DFT results

crystal; symmetry; system; measured; method; calculated band gap E_g [eV]
RbBrF; I4/mmm; -; -; HSE06; 3.7
Nb2Li4TlKS8; Pm, No. 6; -; -; HSE06; 3.4
AuAgICl; Cm, No. 8; -; -; GW (G₀W₀@HSE06); 3.6
ferroelectric LiTaO3; R3c; +4.5% biaxial strain in the (0001) plane; unstrained LiTaO3 (R3c): band gap 4.7 eV; HSE06; 5.1
Ga3In2As4Sb; Cm, No. 8; -; -; optB86b-vdW; 0.0
tetragonal rutile tin dioxide; -; (100) biaxial strain, ε = -0.75%; SnO2 (P42/mnm): band gap 3.5 eV (n-type electrode); GLLB-SC; 3.4
ordered Cd0.6Zn0.4Te; I-4m2, No. 119; -; Cd0.6Zn0.4Te (alloy, F-43m): band gap 1.84 eV (film, 4.5 K, exciton photoluminescence plus binding energy); HSE06; 1.7
In2YNaCl6; R3, No. 146; -; -; HSEsol; 4.5
W3Nb; P4/mmm, No. 123; -; -; LAK; 0.0
calcium peroxide (CaO2); Immm, No. 71; -; -; HSE06; 4.2
ordered In0.5Ga0.5P; P3m1, No. 156; -; In0.5Ga0.5P (alloy, F-43m): band gap 1.9 eV (295 K); HSE06@PBE; 1.4
CaWSe4; I41/a; -; -; M08-HX; 3.4
CdZn3Se2Te2; Pm; -; -; SOGGA; 0.6
CdNS3; R-3; -; -; HISS; 0.0
Lu3SeP2; Immm, No. 71; -; -; PBEsol+U+SOC; 0.0
AgCu3; P-6m2, No. 187; -; -; HSE06; 0.0
Cu3Au-type InMg3; -; -; band gap 0 eV (AuCu3 type, a metal, no gap); r2SCAN; 0.0
AsP; P-3m1; at 4 GPa; P0.5As0.5 (alloy, Cmce) at ambient pressure: band gap 0.26 eV (absorption edge from polarised infrared reflection); HSE06+D3(BJ); 0.0
LuO2; C2/m, No. 12; -; -; r2SCAN+D3(BJ)-ATM; 4.3
SiSSe; Cmmm; at 2 GPa; -; HSE06+D3(BJ); 3.0
Mn6V3NbTa2; Cmmm, No. 65; (010) biaxial strain, ε = +3%; -; HSE12; 0.0
GaInSTe; P-3m1, No. 164; -1.5% (0001) biaxial strain, out-of-plane dimension fixed; -; HSEsol; 0.3
RbCl2F; P4/mmm, No. 123; +1% [100] uniaxial strain, lateral dimensions fixed; -; B3LYP; 4.2
PtCo3Si4; R3, No. 146; using the Co3NiSi4 cell parameters; -; HSEsol; 0.0